Calculated properties

- CaAg (space group Cmcm, orthorhombic), (100) surface plane, 4.1-Å-thick slab: r²SCAN+rVV10 (remark: doubtful) DOS within ~0.2 eV of EF 0.315 states/eV per atom
- AgPb (space group Pm-3m, cubic), neutral vacancy on the Pb sublattice (V_Pb), supercell of 32 atoms, under silver-rich conditions: PBE formation energy E_f 0.61 eV
- A-type Y2O3: BLYP mean atomic volume 14.3 A^3/atom; vs experiment: Y2O3 (Ia-3): volume = 14.89 Å³/atom (diffraction)
- ordered NiGe0.5Si0.5 (space group P2_1/m, monoclinic): PET-OMat-S (machine-learned potential) mean atomic volume 12.9 A^3/atom
- Li2VO3 (space group Cc), (010) surface, 8.5 Å film: PBE net magnetic moment μ 0.17 Bohr magnetons per atom
- CoZn3O4 (space group Pm), B substituting for Zn (site 3 of 3), 1 in 12: PBEsol (remark: doubtful) DOS within ~0.4 eV of EF 0.192 states/eV per atom
- AgCu2Sn (space group P2_1/m, monoclinic): PBE DOS within ~0.2 eV of EF 0.281 states/eV per atom
- TiMoN (space group Imma), (100) surface, 4.1 Å film: PBEsol calculated band-gap energy 0.00 eV
- ordered In0.4Al0.6P0.8As0.2 (space group Cm, monoclinic), Cd replacing In (Cd_In), 1/6 substitution: PBEsol cell parameter a 6.923 Å, b-axis lattice constant 20.02 Å, length of lattice vector c 3.990 Å, mean distance between the dopant and its 4 nearest neighbours 2.544 Å, atomic volume change ΔΩ/Ω0 -0.263 %
- Nb4CoSi (space group P4/mcc, tetragonal): MACE-MPA-0 (machine-learned potential) mean atomic volume 16.2 A^3/atom
- Nb3AsP2 (space group Imm2), (010) surface, 15.2 Å film: PBE surface formation energy 2.41 J/m²
- tetragonal SnP, (110) surface plane, 13.5-Å-thick slab: LDA calculated band-gap energy 0.00 eV